Computed values

## AlIn3P3As [No. 156], -2.25% biaxial strain in (0001), no Poisson relaxation
DFT (PBEsol) results
electron band mass: 0.08 m0

## Ba2SiO4 [No. 11], biaxially strained by -2.4% in the (100) plane
r2SCAN meta-GGA results
average volume per atom: 17 A^3/atom
experiment: unstrained Ba2SiO4 (Pnma): volume 15.84 Å³/atom (diffraction)

## In6Al2O [Fm-3m]
MACE-MPA-0 (machine-learned potential) results
lowest ω_opt(Γ) (< 0 if imaginary): -58.91 cm^-1

## AuPt6Cr [No. 123], ferromagnetic
WC results
net spin moment: 0.3 μB/atom

## CeCs2Cl6 [No. 164]
PBEsol+D3(BJ) results
calculated lowest direct bandgap: 1.738 eV

## Co7LuCa2P3 [No. 119]
MACE-MPA-0 (machine-learned potential) results
average volume per atom: 14 A^3/atom

## MoWNbTe6 [No. 156]
HSEsol+SOC results
near-Fermi-level density of states (DOS, window half-width ≈ 0.2 eV): 0.271 states/eV per atom

## CuFe2Zr3 [No. 123]
r2SCAN meta-GGA results
near-Fermi-level density of states (DOS, window half-width ≈ 0.2 eV): 0.558 states/eV per atom

## SnVGe [No. 151]
MS1 results
remark: doubtful: it includes the strain energy of another functional's geometry
E_f: 0.0 eV/atom

## BaBiO3 [Pm-3m], at 8 GPa
LAK results
calculated energy band gap: 0.0 eV

## TiSnPb2O6 [No. 99]
SevenNet-l3i5 (machine-learned potential) results
remark: without LO-TO splitting
highest phonon wavenumber at q = 0 (without LO–TO splitting): 704 cm^-1

## C12H24MnN6O2S4 [No. 14], pressure: 4 GPa
r2SCAN+rVV10 results
average volume per atom: 9 A^3/atom
experiment: C12H24MnN6O2S4 (P21/c) at ambient pressure: volume 10.80 Å³/atom (200 K, diffraction)

## Cu2CoMo [No. 123]
DFT (PBEsol) results
E_f: 0.3 eV/atom

## RuTaTi2 [No. 40]
DFT-LDA results
remark: doubtful: it includes the strain energy of another functional's geometry
E_f: -0.3 eV/atom

## SbBS [R-3m]
r2SCAN+rVV10 results
calculated energy band gap: 0.0 eV

## Cs2GeClBr3 [No. 71], biaxially strained by -3% in the (001) plane
r2SCAN meta-GGA results
hole conductivity effective mass (directional harmonic mean): 0.138 m0
strain energy E_s: 11.38 meV atom⁻¹
mean in-plane stress σ_∥ (positive = tensile): -1.695 GPa

## Zn3Au5PdMg3 [No. 44], +1.5% strain along [100], no Poisson relaxation
DFT-LDA results
near-Fermi-level density of states (DOS, window half-width ≈ 0.4 eV): 0.258 states/eV per atom

## PbHgBa [No. 194]
r2SCAN meta-GGA results
E_f: -0.6 eV/atom

## Hf2SSe3 [P3m1], -2% biaxial strain in the (0001) plane
HSE06 hybrid DFT results
calculated lowest direct bandgap: 1.923 eV
experiment: unstrained Hf2SSe3 (alloy, P-3m1): band gap 1.35 eV (300 K, optical absorption edge)

## MgAl2GeN4 [I-42m]
HSE06 hybrid DFT results
average volume per atom: 11 A^3/atom

## CuO2 [R-3m]
r2SCAN+D3(BJ) results
near-Fermi-level density of states (DOS, window half-width ≈ 0.2 eV): 0.891 states/eV per atom
Fermi velocity averaged over the Fermi surface: 2.261 10⁵ m/s

## In2Ba2O5 [No. 46]
HSE06 hybrid DFT results
energy at which optical absorption first reaches 10 per micrometre: 4.006 eV
R(589 nm): 11.54 %
n at 589 nm: 2.029
extinction coefficient κ (λ = 589 nm): 0.000
n at 193 nm: 2.101
extinction coefficient κ (λ = 193 nm): 0.446

## C12H14N4O6Zn [No. 2]
rVV10 results
average volume per atom: 9 A^3/atom
experiment: volume 9.92 Å³/atom (293 K, diffraction)

## Li4NI [P4/nmm]
r2SCAN+D3(BJ) results
electron band mass: 0.31 m0

## TlMoCl6 [No. 225]
r2SCAN-L results
calculated energy band gap: 0.0 eV

## MoTaN [No. 129]
HSE12 results
near-Fermi-level density of states (DOS, window half-width ≈ 0.2 eV): 0.177 states/eV per atom

## CuAg [No. 123], +1% [100] uniaxial strain
DFT (PBEsol) results
average volume per atom: 14 A^3/atom

## Ru3Cu2Al5 [P2/m]
r2SCAN meta-GGA results
R(589 nm): 52.19 %
n at 589 nm: 3.072
extinction coefficient κ (λ = 589 nm): 3.020
n at 193 nm: 2.386
extinction coefficient κ (λ = 193 nm): 1.955

## cubic perovskite TaAgO3
LDA (VWN) results
hole conductivity effective mass (directional harmonic mean): 1.644 m0

## Ru8W [No. 139]
GFN1-xTB (tight binding) results
average volume per atom: 14 A^3/atom

## RbCuMnTe2 [I-4m2], -2.4% uniaxial strain along [001]
DFT (PBEsol) results
net spin moment: 1.0 μB/atom

## NiCo2Ta [No. 119], strained +3% in shear between [100] and [001]
HISS results
remark: doubtful
strain energy E_s: 4.866 meV atom⁻¹
shear stress component: 4.033 GPa